Computed values

r2SCAN gives the Pb7Rh3(110) surface (Im-3m) a surface energy σ of 0.55 J m-2.
r2SCAN gives CoZrSi (Pnma) an E_form of -0.81 eV atom⁻¹.
r2SCAN predicts that AlIr3La2 (R-3m) has a calculated density of 12.73 g/cm^3, a ΔE vs. competing phases of 14 meV atom⁻¹, an E_coh of 6.33 eV atom⁻¹ and a total density of states (TDOS) at E_F of 0.34 per eV per atom.
r2SCAN gives the X2-Sc2SiO5(110) surface (C2/c) a surface energy σ of 1.17 J m-2.
r2SCAN+rVV10 gives Re2VO9 (Cmc21) a calculated density of 5.29 g/cm^3, a ΔE vs. competing phases of 15 meV atom⁻¹ and an E_coh of 5.81 eV atom⁻¹.
Measurements on Sr2CaMoO6 (P21/c) find an optical gap of 2.7 eV (at room temperature, from the onset of optical absorption) and a band gap of 2.7 eV (powder, diffuse reflectance). HSE06 gives Sr2CaMoO6 (P21/c) a theoretical minimum direct band gap of 3.92 eV, a theoretical E_gap with SO coupling of 3.87 eV, a calculated density of 4.92 g/cm^3 and a ΔE vs. competing phases of -14 meV atom⁻¹.
the study of doping limits (r2SCAN, against HSE06's band edges) predicts that stannite ZnCu2SiTe4 (I-42m) has an n-type doping limit below the conduction band minimum of 0.667 eV and a p-type doping limit relative to the valence band maximum of -0.11 eV.
r2SCAN+rVV10 gives Sn2Ag6Ba (P4/mmm) an E_form of -0.20 eV atom⁻¹.
r2SCAN+U predicts that murdochite-type MnNi6O8 (Fm-3m) (remark: the magnetic order is undecided) has a maximum on-site magnetic moment of 2.67 μB, a net magnetization of 0.24 T and an energy advantage of parallel spin alignment over the best alternative arrangement of -93 meV per magnetic atom.
r2SCAN predicts that ZrO2 (P42/nmc) has an E_ST (hole) of 0.479 eV and an energy of the self-trapped hole level above the valence band maximum of 1.85 eV.
the study of a defect (r2SCAN, against HSE06's band edges) predicts that interstitial Cd (Cd_{i}) in hexagonal CdTe (P63mc) has a defect formation energy (DFE) with E_F at the center of the band gap, under defect-favoring growth conditions of 1.17 eV and an interstitial formation energy at mid-gap (elemental reference) of 1.17 eV.
r2SCAN gives Sc6Y2O (I4/mmm) (remark: the magnetic order is undecided) a maximum on-site magnetic moment of 0.28 μB, a net magnetization of 0.00 T and an abs((N_↑ − N_↓)/(N_↑ + N_↓)) at E_F of 0.00 %.
the study of doping limits (r2SCAN+rVV10, against HSE06's band edges) predicts that MgTe (F-43m) has an n-type doping limit below the conduction band minimum of -0.04 eV and a p-type doping limit relative to the valence band maximum of 0.31 eV.
r2SCAN gives Ag7Mg (Fm-3m) a net magnetization of 0.00 μB/atom.
r2SCANh predicts that ScBi3O6 (R-3) has a volume of 16.0 A^3/atom.
r2SCAN+rVV10 predicts that NaAgCl4 (P21/c) has a volume of 24.1 A^3/atom.
the study of adsorption in HSE06 (starting from r2SCAN's structures) gives the ordered Mg0.75Zn0.25Te(102) surface (I-42m) (slab: large) an adsorption energy E_ads of CO calculated with the HSE06 hybrid functional of -0.37 eV.
r2SCAN predicts that the Ir3RhCs12F28(11-1) surface (Immm) (remark: perhaps lowered by a distortion) has a surface energy σ of 0.24 J m-2.
HSE06 gives double perovskite CrFeLa2O6 (P21/c) a maximum on-site magnetic moment of 4.02 μB, a net magnetization of 0.20 T and an energy advantage of parallel spin alignment over the best alternative arrangement of -16 meV per magnetic atom.
PBEsol, at the ground state's structure gives La3Al5O12 (Ia-3d) an estimated energy of the trivalent cerium 5d state below the bottom of the conduction band of 0.27 eV.
r2SCAN+rVV10 predicts that Rh2BiSb (P-6m2) has a calculated density of 11.23 g/cm^3, a ΔE vs. competing phases of 21 meV atom⁻¹, an E_coh of 4.60 eV atom⁻¹ and a total density of states (TDOS) at E_F of 0.50 per eV per atom.
r2SCAN+rVV10 gives the Sc3SeS2(010) surface (Immm) a surface energy σ of 0.68 J m-2.
r2SCAN gives GdNaO2 (I41/amd) an E_form of -2.95 eV atom⁻¹.
r2SCAN gives the (001) surface of Ta3Ni7 (P-1) (remark: on the TaNi side of (001), next to Ni and Ta) an E_FS(CH4 dissociation, adjacent fragments, r²SCAN) of -1.20 eV.